γ-Nb4N3 (space group I4/mmm) (-2.4% biaxial strain in the (001) plane, other dimensions held) was studied in PET-OMAD-S (machine-learned potential), where its energy relative to the unstrained structure equals 31.08 meV per atom and its average in-plane stress (tensile positive) equals -19.13 GPa.

Experiment gives InGaS3 (P61) a band gap of 2.73 eV (imaging spectroscopic ellipsometry). Within HSE06@PBE, the indium gallium sulfide InGaS3 (space group R-3, no. 148) is found to have a theoretical direct gap E_g,dir of 1.303 eV.